First-principles data

formula, space group, case, functional, remark, result, measured
Si2GeC3, Cm, -, r2SCAN meta-GGA, doubtful, electron band mass 0.40 m_0, -
C10H4Cl2N2S, P-1, at 3 GPa, rVV10, -, average volume per atom 11 Å³ per atom, "C10H4Cl2N2S (P-1) at ambient pressure: volume = 13.25 Å³/atom (299 K, diffraction)"
LuSnO, P4/nmm, -, DFT (PBEsol), -, average volume per atom 19 Å³ per atom, -
Cu2ZnGeSe4 (copper zinc germanium selenide), Pmn2_1, -, HSE06 hybrid DFT, -, computed energy gap 1.0 eV, "Cu2ZnGeSe4 (phase not stated): band gap = 1.57 eV (300 K, direct, average or recommended value)"
Co4AgRu5, P4/mmm, "uniaxial [100] strain of +2%, laterally clamped", r2SCAN meta-GGA, doubtful, elastic strain energy 4.412 meV per atom; longitudinal stress in uniaxial tension (+) or compression (−) 4.463 GPa, -
CsRbNaYCl6, F-43m, -1.6% isotropic strain within the (001) plane, MACE-MPA-0 (machine-learned potential), -, average volume per atom 31 Å³ per atom, -
CuCd2GaS4, I-42m, -1.5% uniaxial strain along [001], HSE06 hybrid DFT, -, length of lattice vector a 5.639 Å; lattice constant c 11.10 Å; ρ 4.577 g cm⁻³; average nearest-neighbour interatomic distance 2.365 Å; smallest first-neighbour distance of sulfur 2.298 Å; longest S–neighbour distance in the first coordination sphere 2.529 Å, -
Li6AsSb, P-6m2, -, DFT-LDA, -, average volume per atom 17 Å³ per atom, -
AgLiCdSiS4, I-4, -, evGW0@r2SCAN, -, computed lowest direct bandgap 3.535 eV, -
Zr2TiCN2, P3m1, +2.4% shear strain between [0001] and [1-100], r2SCAN meta-GGA, -, average nearest-neighbour interatomic distance 2.225 Å; smallest first-neighbour distance of carbon 2.177 Å; longest C–neighbour distance in the first coordination sphere 2.295 Å, -
Rb2CdSnTe4, I-42m, -, r2SCAN meta-GGA, -, lowest q = 0 optical phonon frequency ν_opt (minus sign if imaginary) 41.72 cm⁻¹, -
moissanite-6H (silicon carbide), -, -, HSE06 hybrid DFT, -, length of lattice vector a 3.072 Å; lattice constant c 15.07 Å; ρ 3.244 g cm⁻³; average nearest-neighbour interatomic distance 1.881 Å; smallest first-neighbour distance of silicon 1.880 Å; longest Si–neighbour distance in the first coordination sphere 1.889 Å, "a = 3.082, c = 15.112 Å (6H), density = 3.218 g/cm³ (6H, 300 K, X-ray powder diffraction)"
Pb8S5SeTe2, P2/m, uniaxial strain ∥ [001]: +1.5%, r2SCAN meta-GGA, -, elastic strain energy 0.997 meV per atom; longitudinal stress in uniaxial tension (+) or compression (−) 0.769 GPa, -
3R-Lu2CCl2, -, uniaxial strain ∥ [1-100]: +1%, r2SCAN+D3(BJ), -, m_h* (harmonic average over directions) 1.027 m_0; elastic strain energy 0.754 meV per atom; longitudinal stress in uniaxial tension (+) or compression (−) 1.520 GPa, -
RuRe3, P2_1/m, -, r2SCAN+rVV10, -, D(E) averaged from about 0.2 eV below to about 0.2 eV above E_F 0.818 states/eV per atom, -
BaSr3O8, Fmmm, uniaxial strain ∥ [001]: -3%, r2SCAN meta-GGA, -, computed energy gap 2.6 eV, -
Zn2Cd3SSe4, Imm2, -, PET-MAD-S 1.6+D3(BJ) (machine-learned potential), without LO-TO splitting, top zone-centre optical mode 294 cm⁻¹, -
Sr3Bi2Se4Te2, R-3m, on the lattice of Sr3Bi2S4Te2, rVV10, -, incompressibility 58 GPa, -
CaMnO3 (calcium manganite), Cmcm, -, MACE-MPA-0 (machine-learned potential), without LO-TO splitting, top zone-centre optical mode 734 cm⁻¹, -
RbCrS2O8, P-3, -, MACE-MPA-0 (machine-learned potential), -, average volume per atom 15 Å³ per atom, -
TaNb3O8F4, Pmm2, -, DFT (PBEsol), -, average volume per atom 15 Å³ per atom, -
Lu5Se4S, I4/mmm, -1% isotropic strain within the (001) plane, r2SCAN meta-GGA, -, average volume per atom 21 Å³ per atom, -
Hg7S3Te4, R3m, -, SevenNet-0 (machine-learned potential), -, average volume per atom 33 Å³ per atom, -
Mn2Ag, I4/mmm, -, r2SCAN meta-GGA, not the ground state, net magnetic moment μ 2.5 Bohr magnetons per atom, -
Ni12Ag3Sn, P4/mmm, -, r2SCAN meta-GGA, -, net magnetic moment μ 0.4 Bohr magnetons per atom, -
C6Cl4O2, P21/c, -, GAM, doubtful, m_h* (harmonic average over directions) 2.846 m_0, -
BaRu2GeP, I4mm, -, r2SCAN-L, -, computed energy gap 0.0 eV, -
InCuTiCl6, P312, -0.75% biaxial strain in the (0001) plane, r2SCAN meta-GGA, -, computed energy gap 0.3 eV, -
CsMnC3N3, Fm-3m, uniaxial strain ∥ [111]: -1.5%, r2SCAN meta-GGA, -, D(E) averaged from about 0.4 eV below to about 0.4 eV above E_F 0.212 states/eV per atom; spin polarization near E_F -100 %; max. atomic spin moment m_s 1.488 μB, -
LaCdPS, R-3m, -, HSE06 hybrid DFT, -, computed lowest direct bandgap 1.438 eV, -
Y2AuMg, Fm-3m, -, r2SCAN meta-GGA, -, average volume per atom 25 Å³ per atom, -
RbLiMgSe2, I-4m2, -, SevenNet-0 (machine-learned potential), -, polycrystalline shear modulus in the Voigt-Reuss-Hill approximation 9.69 GPa; polycrystalline Young's modulus (Hill) 25.07 GPa; c11 48.92 GPa; c12 8.88 GPa; c13 9.57 GPa; c33 31.34 GPa, -